Calculated properties

Calculations on Ti4Co7Ge6 (space group Im-3m) (+1% uniaxial strain along [111]) with DFT-PBEsol yield a cell parameter a of 7.571 Å, a density of 7.957 g/cm³, a mean nearest-neighbour distance of 2.431 Å, a shortest center-to-vertex distance in the Ti coordination polyhedron of 2.664 Å, a longest Ti bond length in the first coordination shell of 2.738 Å and a mean lateral strain ε_lat of -0.230 %.
In experiments on CdZn3Se4 (alloy, F-43m), the band gap is 2.46 eV (film, 15 K, photoluminescence). Calculations on CdZn3Se4 (space group Pm) with DFT-PBEsol yield a computed E_gap of 0.92 eV.
Calculations on NaLaHf2O6 (space group Amm2) with vdW-DF-cx yield a computed minimum direct band gap of 3.729 eV.
With DFT-PBE, we obtain for Li4CaCdGe2 (space group R-3m) (+2% biaxial strain in the (0001) plane) a cell parameter a of 4.724 Å, a cell parameter along the c axis of 23.04 Å, a density of 3.642 g/cm³, a mean nearest-neighbour distance of 2.767 Å, a shortest center-to-vertex distance in the Li coordination polyhedron of 2.647 Å and a longest Li bond length in the first coordination shell of 3.311 Å.
With vdW-DF-cx, we obtain for MgSn3O4 (space group P4mm) a computed minimum direct band gap of 1.662 eV.
Calculations on Hg2Nb2O7 pyrochlore with DFT-PBEsol yield a lowest q = 0 optical phonon frequency ν_opt (minus sign if imaginary) of -96.77 cm-1.
Calculations on Sc2MgTl (space group Fm-3m) (on the lattice of Li2MgTl) with DFT-PBE yield a lowest q = 0 optical phonon frequency ν_opt (minus sign if imaginary) of 161.5 cm-1.
With MS2, we obtain for a 2D slab of Zr2Se3S (+1.5% biaxial strain in its plane) (remark: doubtful) a CBM depth below vacuum of 5.17 eV.
Calculations on RuCo3Si4 (space group R3) with SevenNet-l3i5 (machine-learned potential) yield an atomic volume of 11.5 Å3/atom.
With vdW-DF-cx, we obtain for AlCu (space group P4/mmm) (+0.75% biaxial strain in the (001) plane) (remark: without LO-TO splitting) a top zone-centre optical mode of 279 cm-1.
With DFT-PBE, we obtain for ScTaO4 (space group P-4m2) (at 3 GPa) a computed minimum direct band gap of 3.021 eV.
Calculations on TiMo (space group R-3m) (at 1.5 GPa) with AM05 yield an atomic volume of 15.5 Å3/atom.
With DFT (LDA), we obtain for a 2D slab of BiSbSe2Te (+0.75% biaxial strain in its plane) an E(ε) − E(0) of 0.835 meV/atom and an avg. in-plane σ_2D (tension > 0) of 0.623 N/m.
With DFT (LDA), we obtain for Mn4Co4CN (space group P4/mmm) (at 1.5 GPa) a DOS at E_F of 1.234 states/eV per atom, a spin polarization near E_F of -20.39 % and a maximum local spin moment of 1.291 Bohr magnetons.
Calculations on WMoSTe3 (space group Pmc21) (+1% biaxial strain in the (001) plane) with vdW-DF-cx yield a reciprocal of the direction-averaged inverse hole effective mass of 1.521 m_e.
Calculations on InBNP (space group R3m) with PBE+D3(BJ) yield a compression modulus of 133 GPa.
With MACE-MPA-0 (machine-learned potential), we obtain for MnFe2Ni3 (space group P4/mmm) (+0.5% biaxial strain in the (001) plane) an E(ε) − E(0) of 0.292 meV/atom and an average in-plane stress (σ_xx + σ_yy)/2 (tensile > 0) of 0.798 GPa.
With MACE-MPA-0 (machine-learned potential), we obtain for In2GaSb2As (space group Imm2) (remark: without LO-TO splitting) a top zone-centre optical mode of 204 cm-1.
Calculations on Co4GeSi3 (space group R3) (-2.4% biaxial strain in the (10-10) plane) with DFT-PBEsol yield an E(ε) − E(0) of 17.71 meV/atom and an average in-plane stress (σ_xx + σ_yy)/2 (tensile > 0) of -10.92 GPa.
With DFT-PBEsol, we obtain for In3GaAsSb3 (space group Cm) an E_form of -0.10 eV atom⁻¹.
Calculations on InGaSeTe (space group R3m) (-3% biaxial strain in the (0001) plane, other dimensions held) with PBE+D3(BJ) yield a mean nearest-neighbour distance of 2.607 Å, a shortest center-to-vertex distance in the Te coordination polyhedron of 2.775 Å and a longest Te bond length in the first coordination shell of 2.775 Å.
With DFT (LDA), we obtain for SnGeSe4 (space group P21/c) (+0.8% uniaxial strain along [010]) an E(ε) − E(0) of 0.010 meV/atom and a uniaxial stress (tension positive) of 0.144 GPa.
Calculations on HfMoN2 (space group P-3m1) (-4.5% biaxial strain in the (0001) plane) with DFT-PBE yield an atomic volume of 10.3 Å3/atom.
With AM05, we obtain for AlPO4 (space group I-4) (-1.2% uniaxial strain along [110]) a lowest q = 0 optical phonon frequency ν_opt (minus sign if imaginary) of 138.7 cm-1.